Comparing methods with experiment: volume

C15 LaIr2. Calculations give 18.57 Å³/atom with DFT (PBEsol), 18.79 Å³/atom with HSE06 hybrid DFT, 18.32 Å³/atom with mBEEF, 19.31 Å³/atom with DFT (PBE), 18.71 Å³/atom with WC, 18.82 Å³/atom with PBE0, 19.41 Å³/atom with MACE-MPA-0 (a learned potential that was trained on PBE), at its own relaxed structure and not DFT's and 19.5 Å³/atom with CHGNet 0.3.0 (machine-learned potential). Experiment gives 18.92 Å³/atom (diffraction).

Cs2Pt3USe6 (Fmmm). Calculations give 28.71 Å³/atom with r2SCAN+rVV10. In the lab it is 28.44 Å³/atom (100 K, diffraction).

K3Cr2P3S12 (P21/c). Calculations give 25.98 Å³/atom with r2SCAN+D4, 26.37 Å³/atom with DFT (PBEsol), 25.7 Å³/atom with r2SCAN+rVV10, 27.92 Å³/atom with vdW-DF2, 27.26 Å³/atom with r2SCAN meta-GGA, 25.62 Å³/atom with r2SCAN+D3 and 27.28 Å³/atom with r2SCANh. Experiment gives 25.68 Å³/atom (diffraction) and 26.15 Å³/atom (diffraction).

C14H14CdCl2N2O (P-1). Calculations give 10.93 Å³/atom with rVV10, 10.93 Å³/atom with r2SCAN+D3(BJ), 10.81 Å³/atom with r2SCAN+rVV10 and 11.23 Å³/atom with HSE06+D3. Measurements give 11.64 Å³/atom (293 K, diffraction).

alumotantite (AlTaO4). Calculations give 10.28 Å³/atom with SevenNet-0 (machine-learned potential), 10.04 Å³/atom with WC, 10.01 Å³/atom with r2SCAN meta-GGA, 10.29 Å³/atom with DFT (PBE), 9.97 Å³/atom with HSE06 hybrid DFT, 10.04 Å³/atom with DFT (PBEsol), 10.02 Å³/atom with PET-MAD-S 1.6 (machine-learned potential) and 10.29 Å³/atom with PET-OMat-S (machine-learned potential). In the lab it is 10.06 Å³/atom (diffraction).

aurihydrargyrumite (Au6Hg5). Calculations give 20.36 Å³/atom with r2SCAN meta-GGA. Experiment gives 19.54 Å³/atom (diffraction).

BPN3H9 (P21/c). Calculations give 8.77 Å³/atom with r2SCAN+rVV10. Measurements give 9.78 Å³/atom (diffraction).

C16H12CoN8 (P-1). Calculations give 10.46 Å³/atom with r2SCAN+rVV10. Experiment gives 11.13 Å³/atom (293 K, diffraction).

Sm9Sb5O5 (P4/n). Calculations give 24.2 Å³/atom with r2SCAN meta-GGA. In the lab it is 23.80 Å³/atom (296 K, diffraction).

Nd2TeO6 (P212121). Calculations give 14.46 Å³/atom with r2SCAN meta-GGA. Measurements give 14.28 Å³/atom (293 K, diffraction).

C42H24N16O2 (P-1). Calculations give 10.47 Å³/atom with r2SCAN+D3(BJ) and 10.57 Å³/atom with rVV10. In the lab it is 10.69 Å³/atom (200 K, diffraction).

L10 VPt. Calculations give 13.82 Å³/atom with HSE06 hybrid DFT, 13.47 Å³/atom with DFT-LDA, 14.25 Å³/atom with MACE-MPA-0 (machine-learned potential), 13.78 Å³/atom with DFT (PBEsol), 13.69 Å³/atom with AM05, 13.85 Å³/atom with OFR2, 14.27 Å³/atom with DFT (PBE) and 14.04 Å³/atom with r2SCAN meta-GGA. Experiment gives 14.08 Å³/atom (diffraction).

IrGe (Pnma). Calculations give 15.54 Å³/atom with WC, 15.51 Å³/atom with PBE+D3, 15.15 Å³/atom with DFT-LDA, 16.14 Å³/atom with LAK, 15.43 Å³/atom with DFT (PBEsol), 15.36 Å³/atom with PBE0, 15.38 Å³/atom with HSE06 hybrid DFT and 15.65 Å³/atom with r2SCAN meta-GGA. Measurements give 15.37 Å³/atom (diffraction).

C8H9I3O2Te (P-1). Calculations give 15.11 Å³/atom with r2SCAN+rVV10. Measurements give 15.50 Å³/atom (293 K, diffraction).

α-Ta5Si3 (I4/mcm). Calculations give 15.74 Å³/atom with PBE0, 15.65 Å³/atom with HSE06 hybrid DFT, 16.03 Å³/atom with optB88-vdW, 16.19 Å³/atom with B3LYP, 15.62 Å³/atom with DFT (PBEsol), 16.07 Å³/atom with SevenNet-l3i5 (machine-learned potential), 15.59 Å³/atom with r2SCAN+D3 and 15.77 Å³/atom with MACE-MPA-0 (a learned potential that was trained on PBE), at its own relaxed structure and not DFT's. In the lab it is 15.76 Å³/atom (diffraction) and 15.44 Å³/atom (diffraction).

CeNi5 (P6/mmm). Calculations give 13.79 Å³/atom with DFT (PBE) and 13.39 Å³/atom with r2SCAN meta-GGA. Experiment gives 13.62 Å³/atom (diffraction) and 13.72 Å³/atom (diffraction).